compound	space group	theory	result	expt.
IrGe	No. 62	revTPSS	heat of formation -0.33 eV per atom	formation enthalpy = -66.2 kJ/mol (by direct synthesis calorimetry)
ordered Hf0.5Ti0.5C	No. 166	the Boltzmann equation for a metal (on r2SCAN's electron-phonon coupling, with PBEsol's spin-orbit correction)	electronic mean free path ℓ at room temperature from r²SCAN, with any spin–orbit coupling correction included 20.7 nm; phonon contribution to the electrical resistivity at room temperature 14.86 μΩ-cm; r2SCAN square-wire resistivity ρ (w = 8 nm, T = 300 K, any SOC correction included) 49.4 μΩ-cm; Drude relaxation time at room temperature (r2SCAN, with any spin-orbit correction) 25.1 fs; resistivity along the most resistive direction divided by that along the least resistive (r²SCAN, any spin-orbit correction included) 1.07; r2SCAN electron-phonon resistivity at room temperature in the lowest-resistivity direction, including any SOC correction 14.24 μΩ-cm	-